First-principles data

According to SCAN, the copper cadmium arsenide CuCd₄As₃ in P6̄m2 has a density of states within about 0.2 eV of the Fermi level of 0.297 states/eV per atom. In the lab, WN (P-6m2) shows a volume of 10.23 Å³/atom (diffraction). According to rVV10, the tungsten nitride WN in P6₃mc has a volume of 12.1 Å³ per atom. According to PET-OMat-S (machine-learned potential), ordered Hf₀.₈Zr₀.₂C in I4/mmm has a volume of 12.6 Å³ per atom. According to HSEsol, the scandium copper selenide ScCu₃Se₃ in R3̄ has a computed band gap of 1.66 eV. According to MACE-MPA-0+D3(BJ) (machine-learned potential), ordered ZnSe₀.₂₅Te₀.₇₅ in Pm has a formation energy of -0.45 eV per atom. At the EAM (force field) level, the Fe-Co-Pd compound Fe₄CoPd in Pm (remark: doubtful: it relaxed to a cell whose proportions differ from the given one's by over 8%) shows a volume of 12.0 Å³ per atom. At the PET-OMAD-S (machine-learned potential) level, ordered PdGe₀.₅Si₀.₅ in Pmc2₁ (under biaxial strain of -3% in the (001) plane) shows an energy relative to the unstrained cell of 16.38 meV/atom and a mean in-plane stress, positive in tension of -5.960 GPa. At the LDA level, the cobalt nickel silicide Co₂Ni₃Si₁₀ in Immm (uniaxial strain ε = -1.5% along [100]) (remark: doubtful: the average over energy may be far from the value at the Fermi level itself, and can even change the other way) shows a density of states within about 0.4 eV of the Fermi level of 0.172 states/eV per atom. At the HSE06@PBE level, In₃Al₃P₄As₂ in Cm (under biaxial strain of +1.6% in the (010) plane) shows a computed band gap of 1.91 eV. At the PBEsol level, the scandium gallium aluminum oxide ScGa₂AlO₆ in R3 shows a mean electron effective mass of 0.36 electron masses. According to PBE, the niobium chromium nitride NbCrN in P4/nmm (under biaxial strain of -1.2% in the (001) plane) has a density of states within about 0.2 eV of the Fermi level of 0.356 states/eV per atom, an energy relative to the unstrained cell of 7.495 meV/atom and a mean in-plane stress, positive in tension of -8.932 GPa. At the PBE+D3(BJ) level, ordered MoS₁.₂₅Se₀.₇₅ in P3m1 (under biaxial strain of +2.4% in the (0001) plane) shows an energy relative to the unstrained cell of 15.60 meV/atom and a mean in-plane stress, positive in tension of 5.685 GPa. Experimentally, Co (Fm-3m) has a C12 of 160 GPa (298 K), a C44 of 92 GPa (298 K) and a Poisson's ratio of 0.337 (β (fcc), 298 K). Experimentally, Co (cubic close-packed (fcc), nanocrystalline, Fm-3m) has an ordered moment of 1.8 μB (film, 21.6 nm, for Co, 300 K, SQUID magnetometry). Experimentally, Co (hcp, P63/mmc) has a longitudinal speed of sound of 5730 m/s (293 K) and a transverse speed of sound of 3037 m/s (polycrystal). At the r2SCAN level, Co in Fm-3m shows an elastic constant C12 of 179.0 GPa, an elastic constant C44 of 173.4 GPa, a largest spin moment on one atom of 1.854 μB, a Poisson's ratio (Hill average) of 0.282, a longitudinal speed of sound in a polycrystal of 6.342 km/s and a transverse speed of sound in a polycrystal of 3.496 km/s. Measurements on HfO2 (phase not stated) find a band gap of 5.8 eV (approximate value). According to PBEsol0, HfO2 in Pca21 has a computed band gap of 6.73 eV. At the MACE-MPA-0 (machine-learned potential) level, NbSeS in P6̄m2 (remark: doubtful: it includes the strain energy of another functional's geometry) shows a formation energy of -0.91 eV per atom. At the PBE0@PBE level, Zn₃SiO₅ in P4/nmm (ε_biax = +1% in the (001) plane, all other strains zero) shows a computed band gap of 4.07 eV. Experimentally, MnS (F-43m) has a volume of 21.95 Å³/atom (diffraction). According to MACE-MPA-0 (machine-learned potential), the manganese sulfide MnS in P6₃/mmc has a volume of 16.9 Å³ per atom. According to PBEsol, LaPt₂GeSi in Pmm2 (under biaxial strain of +1.5% in the (100) plane) has a lattice constant a of 4.261 Å, a lattice constant b of 4.389 Å, a lattice constant c of 10.06 Å, a density of 11.12 g/cm³, a mean distance to the nearest neighbour of 2.630 Å and a shortest distance from Si to its first shell of neighbours of 2.453 Å. According to LDA, Cu2InGaO4 in C2/m has a formation energy of -1.39 eV per atom. According to PET-OMAD-S (machine-learned potential), double perovskite Cs₂AgSbCl₆ (-3% [001] uniaxial strain, lateral dimensions fixed) has an energy relative to the unstrained cell of 4.608 meV/atom and a uniaxial stress, positive in tension of -1.792 GPa. At the r²SCAN+rVV10 level, ordered Hf₀.₄Zr₀.₆C in R3̄m shows a computed band gap of 0.00 eV. At the PBE level, the Mg-Al compound MgAl₃ in Cmmm (under biaxial strain of +3% in the (001) plane) shows a volume of 18.3 Å³ per atom. At the HSE06@PBE level, ordered Ge₂.₅Si₀.₅N₄ in F4̄3m (ε_biax = -3% in the (001) plane, all other strains zero) shows a computed smallest direct gap of 3.213 eV. According to PBE, ordered Zr₀.₂₅Ti₀.₇₅O₂ in Cm (ε_biax = -3% in the (100) plane, all other strains zero) (remark: doubtful) has a hole mass (harmonic mean over directions) of 2.417 m_e. According to PBEsol, ScBSF₄ in F4̄3m has a computed band gap of 1.92 eV. According to PBEsol+D3, Zn₇S₅Se₂ in I4̄m2 (+1.12% shear deformation between [001] and [100]) has a hole mass (harmonic mean over directions) of 0.370 m_e. According to HSE06@PBE, ordered InP₀.₇₅As₀.₂₅ in Cm (under biaxial strain of +0.5% in the (001) plane) has a computed band gap of 0.96 eV. According to PBE, the lithium gold sulfide LiAuS₂ in P1̄ (P1̄ ordered phase, 64% dissimilar pairs) (remark: doubtful) has a mean electron effective mass of 0.97 electron masses. According to PET-OMAD-S (machine-learned potential), an atomically thin sheet of rhenium molybdenum telluride ReMoTe₄ has a formation energy of -0.10 eV per atom. At the SevenNet-0 (machine-learned potential) level, the magnesium zinc selenide MgZn₅Se₆ in P3m1 shows an elastic constant C44 of 18.47 GPa. According to PBE, the Sm-Pd-Ga compound SmPd₂Ga₂ in I4/mmm (uniaxial strain ε = -2.4% along [100]) has a net magnetic moment of 1.21 μB per atom. According to PET-OMAD-S (machine-learned potential), ordered W₀.₅Mo₀.₅Se₃ in Cmmm (remark: without LO-TO splitting) has a highest zone-center phonon frequency of 294 cm⁻¹.